Calculated properties

YAl2B5N8 in P3m1 / HSE06+D3(BJ) / volume: 10.4 Å3/atom
WMo2SiN2 in P4mm, #99 / r²SCAN / average DOS within approximately ±0.2 eV of the Fermi level: 0.402 states/eV per atom
Ag8CuSn3 in P3m1, #156, at a pressure of 2 GPa / r²SCAN+D3(BJ) (remark: doubtful: the k-mesh, or the interpolation on it, may be too coarse) / lattice parameter a: 3.014 Å / c: 28.09 Å
β-Ge3N4, strained +1.2% in shear between [1-100] and [11-20] / GGA-PBEsol (remark: doubtful: two programs disagree under PBEsol) / direction-averaged hole mass mh (harmonic mean): 5.787 m_0
Li5AsO5 in C2/m, #12 / r²SCANh / computed Eg^dir: 4.805 eV
IrNiAg3Pt2 in Cm, #8 / HSE12 / net spin moment: 0.35 μ_B/atom
ω-Ti, uniaxial strain ε = +1% along [0001] / HSE / computed band gap: 0.00 eV [experimental value: unstrained Ti (P63/mmc): band gap = 0 eV (a metal, no gap)]
AgAlOSe in P4/nmm, #129 / HSE (remark: doubtful: it includes the strain energy of another functional's geometry) / formation energy from the elements: -1.04 eV per atom
Cu2HgSiSe4 in Pmn21, #31 / r²SCAN / median optical transition energy E_med: 3.894 eV
V3MoC4 in I4/mmm, #139 / MACE-MPA-0 (machine-learned potential) / Hill-averaged shear modulus GH: 180.7 GPa / Hill-averaged Young's modulus: 462.0 GPa / maximum phonon frequency at Γ (simulation cell): 631.7 cm⁻¹ / total energy with respect to the P4/mmm-ordered phase: -1.770 meV per atom / polycrystalline Poisson's ratio ν (Hill average): 0.278 / polycrystalline longitudinal sound velocity: 9.454 km/s
Ru3Ni3Ge2Si2 in Cm, -1% biaxial strain in the (010) plane / SevenNet-l3i5 (machine-learned potential) / volume: 14.2 Å3/atom
NaLuO2 in I41/amd, #141 / GGA-PBEsol / crystal density: 7.524 g/cc / mean nearest-neighbour (NN) spacing: 2.235 Å / lattice parameter a: 4.517 Å / c: 9.950 Å / average nearest-neighbor distance at the 6-coordinate Lu site: 2.257 Å
CsScMnI6 in P312, #149, (0001) plane strained biaxially by -1.5% / MGGAC / net spin moment: 0.56 μ_B/atom
Cd7STe6 in R3m / vdW-DF / computed band gap: 0.48 eV
NbS2 in Pa-3, #205 / rVV10 / bulk modulus K: 116 GPa [experimental value: NbS2 (phase not stated): bulk modulus = 57 GPa]
Ca2FeTaO6 in P4/mmm, #123 / r²SCAN / average DOS within approximately ±0.2 eV of the Fermi level: 0.121 states/eV per atom / spin polarization ratio near the Fermi energy: -60.71 %
Fe7Pd in I4/mmm / WC / net spin moment: 2.38 μ_B/atom
C10H10Cl2HgN6O2 in P-1, at 6 GPa / r²SCAN+D3(BJ) / lowest Γ-point phonon frequency excluding acoustic modes (imaginary reported as negative): 26.28 cm⁻¹
Cr2Pt9Cu in I4/mmm, #139, I4/mmm atomic arrangement with 67% mixed pairs / vdW-DF2 / net spin moment: 0.36 μ_B/atom
Cu2CdSnSe4 in Amm2 / GGA-PBEsol / volume: 24.2 Å3/atom [experimental value: Cu2CdSnSe4 (I-42m): volume = 24.26 Å³/atom (diffraction)]
TiCoNiZn in F-43m, #216 / HSEsol / average DOS within approximately ±0.2 eV of the Fermi level: 0.629 states/eV per atom / average band velocity magnitude at EF: 3.821 10⁵ m/s / elastic modulus C11: 103.5 GPa / elastic modulus C12: 251.2 GPa / elastic modulus C44: 120.9 GPa
Nb4V2Mo3 in P-3m1, #164 / GGA-PBEsol / volume: 15.7 Å3/atom
Mo4Co3Ni3 in P3m1, #156 / N12 / net spin moment: 0.48 μ_B/atom
MoCr2C in Cmcm, #63 / SCAN / computed band gap: 0.00 eV